Within AM05, TaTi2Al6 in C222, orthorhombic (pressure: 20 GPa) is found to have a volume per atom of 14 Å3/atom.

As measured, Ni2In (P63/mmc) at ambient pressure has a volume of 13.56 Å³/atom (diffraction). Within DFT (r2SCAN), hexagonal Ni2In (pressure: 3 GPa) is found to have a volume per atom of 13 Å3/atom.

In experiments on CsO2 (I4/mmm), the volume is 24.55 Å³/atom (diffraction). Within SCAN, tetragonal caesium superoxide is found to have a volume per atom of 23 Å3/atom.

TaCrP8 in C2, monoclinic (under biaxial strain of +1% in the (001) plane) was studied in PET-OMat-S (machine-learned potential), where its volume per atom equals 16 Å3/atom.

Measurements on LiBSiO4 (I-4) find a volume of 9.29 Å³/atom (diffraction). Within DFT (PBEsol), LiBSiO4 in I-4, tetragonal is found to have a volume per atom of 9 Å3/atom.

In3Ga5N8 in Pm, monoclinic was studied in DFT (PBEsol), where its volume per atom equals 13 Å3/atom.

YVO2Se2 in P-4m2, tetragonal (pressure: 3 GPa) was studied in DFT (PBE), where its volume per atom equals 19 Å3/atom.

AuAgSn2 in P3m1, trigonal was studied in SevenNet-l3i5 (machine-learned potential), where its volume per atom equals 24 Å3/atom.

Ti3GeO8 in Cmmm, orthorhombic (under biaxial strain of +1.2% in the (010) plane) was studied in rigid-ion Morse (force field), where its volume per atom equals 10 Å3/atom.

Within SevenNet-0 (machine-learned potential), Hf4Ni7Ge6 in Im-3m (+1.5% biaxial strain in the (001) plane) is found to have a volume per atom of 15 Å3/atom.

Measurements on unstrained Ti2N (I41/amd) find a volume of 12.58 Å³/atom (diffraction). Within DFT (PBE), delta′-dititanium nitride (under biaxial strain of -0.5% in the (100) plane) is found to have a volume per atom of 13 Å3/atom.

lanthanum yttriate in P3m1, trigonal (under biaxial strain of -3.6% in the (0001) plane) was studied in rev-vdW-DF2, where its volume per atom equals 14 Å3/atom.

YSc2Ga2N5 in Immm, orthorhombic was studied in DFT (PBEsol), where its volume per atom equals 11 Å3/atom.

Within DFT (PBE), NiCu2 in I4/mmm is found to have a volume per atom of 12 Å3/atom.

Within DFT (PBE), MoCoAl4 in R-3m, rhombohedral is found to have a volume per atom of 17 Å3/atom.

AlBNAs in Pmm2, orthorhombic (pressure: 12 GPa) was studied in DFT (LDA), where its volume per atom equals 11 Å3/atom.

niobium hemicarbide in P-3m1, trigonal (pressure: 12 GPa) was studied in DFT (PBE), where its volume per atom equals 14 Å3/atom.

PtCd2 in Fm-3m, cubic was studied in DFT (PBE), where its volume per atom equals 23 Å3/atom.

W3MoO12 in P4mm, tetragonal (under biaxial strain of -1.5% in the (001) plane) was studied in PET-MAD-S 1.6 (machine-learned potential), where its volume per atom equals 14 Å3/atom.

In the lab, Pd (Fm-3m) shows a volume of 14.75 Å³/atom (diffraction). Within DFT (PBEsol), palladium in Fm-3m, cubic is found to have a volume per atom of 15 Å3/atom.

Within rev-vdW-DF2, Sn2SeH2 in C2/m, monoclinic is found to have a volume per atom of 21 Å3/atom.

Within DFT (PBE), BaAl2HfO6 in R32, rhombohedral is found to have a volume per atom of 11 Å3/atom.

FePb2TaO6 in Fm-3m, cubic was studied in DFT (PBE), where its volume per atom equals 13 Å3/atom.

When unstrained InAs (F-43m) is measured, the volume is 27.79 Å³/atom (diffraction). Within GFN1-xTB (tight binding), zinc-blende InAs in F-43m (+2% uniaxial strain along [111]) is found to have a volume per atom of 28 Å3/atom.